DFT results

| Crystal | Symmetry | System | observed | Method | Volume per atom [Å³ per atom] |
|---|---|---|---|---|---|
| ScRhGe | P-62m | ε_[11-20] = +0.8%, uniaxial | - | HISS | 16.2 |
| delafossite CuAlO<sub>2</sub> | R-3m | ε_[0001] = +1%, uniaxial | unstrained CuAlO2 (R-3m): volume 10.04 Å³/atom (diffraction) | HSE06 | 10.0 |
| HfCu<sub>4</sub>Zn | F-43m | ε_[110] = -1.5%, uniaxial | - | PET-OMat-S (machine-learned potential) | 13.6 |
| Ta<sub>7</sub>Cu<sub>6</sub> | R-3m | ε<sub>biax</sub> = +0.5% in the (0001) plane | - | PET-MAD-S 1.6 (machine-learned potential) | 15.0 |
| TiNbRu2Co2 | Imm2 | +0.75% biaxial strain in the (010) plane | - | PBEsol | 13.6 |
| φ-AgIn<sub>2</sub> | - | ε_[001] = -0.75%, uniaxial | unstrained AgIn2 (I4/mcm): volume 22.17 Å³/atom (diffraction) | PBEsol | 21.6 |
| ScCsSe<sub>2</sub>O<sub>8</sub> | P-3m1 | - | - | r2SCAN | 18.9 |
| BaSnO<sub>3</sub> | R-3 | at 10 GPa | BaSnO3 (Pm-3m) at ambient pressure: volume 13.87 Å³/atom (diffraction) | PET-OMat-S (machine-learned potential) | 15.2 |
| Bi | Pnma | at 4 GPa | Bi (R-3m) at ambient pressure: volume 35.07 Å³/atom (78 K, diffraction) | optPBE-vdW | 32.2 |
| C<sub>6</sub>H<sub>12</sub>N<sub>2</sub>S<sub>4</sub> | P-1 | at 4 GPa | - | rVV10 | 9.2 |
| Ba<sub>2</sub>TiSnO<sub>6</sub> | P4/mmm | ε_[001] = +1.5%, uniaxial | - | rigid-ion Morse (force field) | 13.5 |
| hexagonal W<sub>2</sub>N<sub>3</sub> | - | ε_[0001] = +3.6%, uniaxial | - | r2SCAN+D3(BJ) | 11.5 |
| Ba<sub>5</sub>Sb<sub>2</sub>OTe | P4/mmm | - | - | PBEsol | 37.1 |
| MnFe<sub>3</sub>Pd<sub>3</sub>Ni | Pmm2 | - | - | r2SCAN | 13.4 |
| Nb6MoRu | Pmmm | - | - | PET-OMat-S (machine-learned potential) | 17.4 |
| Pt<sub>5</sub>CdSi | P4/mmm | - | - | r2SCAN | 15.9 |
| LaCuCoP<sub>2</sub> | I-4m2 | - | - | LDA | 15.0 |
| PtCd<sub>8</sub> | I4/mmm | - | - | HSE06 | 20.3 |
| Sr<sub>4</sub>AgAuO<sub>6</sub> | Cmcm | at 20 GPa | - | PBEsol | 13.2 |
| In<sub>2</sub>GaP<sub>3</sub> | Immm | - | - | PET-MAD-S 1.6 (machine-learned potential) | 19.4 |
| C<sub>6</sub>H<sub>6</sub>N<sub>2</sub>OS<sub>2</sub> | P2<sub>1</sub> | at 2 GPa | C6H6N2OS2 (P21) at ambient pressure: volume 11.79 Å³/atom (203 K, diffraction) | rVV10 | 10.2 |
| Ca<sub>4</sub>Ir<sub>2</sub>PdPtN<sub>4</sub> | Fmmm | - | - | PET-OMat-S (machine-learned potential) | 17.1 |
| Ni<sub>3</sub>Cu<sub>3</sub>Ga<sub>2</sub> | Pmmm | - | - | BEEF-vdW | 12.2 |
| KYbS2 | P63/mmc | - | KYbS2 (R-3m): volume 24.70 Å³/atom (301 K, diffraction) | PBEsol | 24.1 |